- C4F6 (space group R-3m), at 6 GPa: r²SCANh theoretical band gap Eg 7.04 eV
- gallium antimonide, (001) biaxial strain, ε = -1.6%: DFT (r2SCAN) min. optical phonon freq. at Γ (imag. as negative) 228.5 cm^-1
- orthorhombic IrLaLu5Se2 (space group Amm2): r²SCAN+SOC ΔEf -0.93 eV atom⁻¹
- rhombohedral Al4NiRh2 (space group R-3m), ε_biax = -4.5% in the (0001) plane, all other strains zero: hybrid DFT (HSE06) theoretical band gap Eg 0.00 eV
- tetragonal CoMn2NiPt2 (space group P4mm): DFT (r2SCAN) (remark: not the ground state) elastic constant C13 155.7 GPa, elastic constant C33 222.3 GPa, elastic constant C44 98.02 GPa, maximum atom-resolved spin moment 4.116 μB, Poisson's ratio (Voigt–Reuss–Hill average) 0.318, longitudinal sound velocity vl (polycrystalline) 4.745 km/s
- monoclinic GeMg3Sc2 (space group Pm), same cell size and shape as Sc2Pb3Ge: DFT (r2SCAN) mean nearest-neighbour (NN) spacing 2.934 Å, average of the 12 shortest interatomic distances from the Mg site 3.291 Å
- Ca2H3Br (space group P-3m1), +0.8% uniaxial strain along [0001]: hybrid DFT (HSE06) lattice constant a 3.902 Å, c lattice constant 6.935 Å, calculated density 2.961 g/cm³, mean nearest-neighbour (NN) spacing 2.447 Å, shortest H–neighbor distance in the first coordination shell 2.266 Å, longest H–neighbour distance in the first coordination sphere 2.590 Å; vs experiment: unstrained Ca2H3Br (P-3m1): a = 3.914, c = 6.97 Å (cell quoted from ICSD entry 420928)
- trigonal Co4Fe2MnNi2 (space group P3m1): DFT (r2SCAN) magnetic moment per atom 1.84 μB/atom
- rhombohedral CuO2Pt (space group R-3m): TM (remark: doubtful: it includes the strain energy of another functional's geometry) ΔEf -0.46 eV atom⁻¹
- tetragonal CoPt2Sc3 (space group P4/mmm), (001) biaxial strain, ε = -1.5%: DFT (PBEsol) (remark: doubtful) degree of spin polarisation around EF 4.14 %, maximum atom-resolved spin moment 0.635 μB
- trigonal As4In8N3Sb (space group P3m1): MACE-MPA-0 (machine-learned potential) volume 24.5 Å^3/atom
- CsCuSe (space group P63/mmc): hybrid DFT (HSE06) theoretical band gap Eg 1.40 eV